Simulation summary

Fe₂CoPd₅ (#123) | SCAN | theoretical electronic band gap: 0.0 eV
zinc-blende ZnS, +1.6% uniaxial strain along [111] | PET-OMat-S (machine-learned potential) | volume per atom: 20 A^3/atom [experiment: unstrained ZnS (F-43m): volume = 19.78 Å³/atom (diffraction)]
MgZn₃O₄ (#25), at 10 GPa | PBEsol | theoretical minimum direct energy gap: 1.260 eV [experiment: MgZn3O4 (alloy, P63mc): band gap = 3.83 eV (film, optical absorption)]
Fe₂Co₂Au₃ (#107), on the lattice of Fe2Co2Ni3 | PBE | density of states within about 0.2 eV of the Fermi energy: 0.891 states/eV per atom | spin polarisation near the Fermi level: -20.58 % | largest atomic spin magnetic moment: 2.259 μB
CdZn₂SeTe₂ (#8), -2.4% biaxial strain in the (010) plane | revTPSS | theoretical minimum direct energy gap: 1.040 eV
Sr3HfTiO7 (I4mm), -2% biaxial strain in the (110) plane | r2SCAN | reciprocal of the direction-averaged inverse hole effective mass: 1.444 m_e | E(ε) − E(0): 11.11 meV per atom | average in-plane stress (σxx + σyy)/2 (tensile > 0): -6.419 GPa
Ba₂MnFeO₆ (#123) | revPBE | density of states within about 0.2 eV of the Fermi energy: 0.285 states/eV per atom | spin polarisation near the Fermi level: 64.72 % | largest atomic spin magnetic moment: 2.995 μB
Sn₂SbNbO₆ (#123) | LDA | density of states within about 0.2 eV of the Fermi energy: 0.230 states/eV per atom
Co₄Ge₇Si (#5), +1.5% uniaxial strain along [100] | PBE | density of states within about 0.4 eV of the Fermi energy: 0.429 states/eV per atom | E(ε) − E(0): 1.685 meV per atom | stress along the uniaxial loading direction (positive for tension): 2.731 GPa
CaGeF4 (P4/nmm) | PBE+D3(BJ) | E_form: -3.0 eV per atom
Pt3PdGe2Si2 (Pm), +1% biaxial strain in the (001) plane | r2SCAN+rVV10 | density of states within about 0.2 eV of the Fermi energy: 0.227 states/eV per atom
PbMgSeTe (R3m) | PBE | E_form: -0.7 eV per atom
Cu2O (Pn-3m), +2.4% biaxial strain in the (111) plane, other dimensions held | rigid-ion Morse (force field) | frequency of the lowest Γ-point optical mode (negative values denote imaginary frequencies): 54.63 cm-1
L12 MnPt₃, at 6 GPa | PBE (remark: without LO-TO splitting) | ω_max(Γ): 211 cm-1
AlGaB₂N₄ (#38), +1% uniaxial strain along [001] | PBEsol | theoretical minimum direct energy gap: 3.157 eV
Ti₃ReS₅Se₃ (#156) | optB88-vdW | E_form: -1.1 eV per atom